Simulation summary

## rhombohedral CuCs$_5$Sb$_2$ (R$\bar{3}$m, rhombohedral), (11$\bar{2}$0) face, 9.5 Å thick film
HSEsol results
computed smallest direct gap: 0.613 eV

## trigonal Sn$_2$SrGe$_2$ (P$\bar{3}$m1, trigonal), (10$\bar{1}$1) face, 10.6 Å thick film
HSE12s+SOC results
work function: 4.0 eV

## tetragonal CrGdO$_4$ (I4$_1$/amd, tetragonal)
HSE results
largest spin moment on one atom: 6.950 μB
lab value: ordered moment = 6.8 μB (for Gd, 2 K, neutron powder diffraction)

## tetragonal Ag$_3$Zr$_2$ (I4/mmm, tetragonal), (110) face, 4.7 Å thick film
r²SCAN+SOC results
computed band gap: 0.0 eV

## hexagonal Mg$_4$Ca$_3$ (P6$_3$/m, hexagonal), (0001) face, 5.4 Å thick film
r²SCAN results
remark: doubtful
density of states within about 0.2 eV of the Fermi level: 1.240 states/eV per atom

## orthorhombic Co$_2$Sc$_5$Te (Fmmm, orthorhombic), neutral antisite Sc on the Co sublattice ($\mathrm{Sc_{Co}}$), 32-atom simulation cell
r²SCAN results
mean outward shift of the defect site's first shell of neighbours: 0.207 Å
largest shift of a host atom: 0.410 Å

## HfTaN (P4/nmm), (100) surface, 6.5 Å film
vdW-DF-cx results
work function: 2.9 eV

## tetragonal NiMgSi (I4/mmm, tetragonal), substitutional Ge on the Si site ($\mathrm{Ge_{Si}}$), 1/10 substitution
DFT-LDA results
remark: doubtful: it includes the strain energy of another functional's geometry
substitution energy: 0.1 eV

## YGa3Al2 (P-3m1), (10-10) surface, 3.9 Å film
r²SCAN results
mean distance to the nearest neighbour: 2.703 Å
distance between the film's outermost nuclei: 2.655 Å
shortest distance between two atoms: 2.552 Å

## Bi2Si3O9 (P63/m), Co substituting for Bi, 1 in 4
PBEsol+U results
net spin moment of the cell: 4 μB
largest spin moment on one atom: 3.038 μB

## rhombohedral Bi$_2$RuNaO$_6$ (R3, rhombohedral), substitutional Se on the O site ($\mathrm{Se_{O}}$) (3-fold site), 1/18 substitution
GGA-PBEsol results
substitution energy: 2.8 eV

## rhombohedral Cu$_2$NiBa (R3m, rhombohedral)
GGA-PBEsol results
density of states within about 0.4 eV of the Fermi level: 0.583 states/eV per atom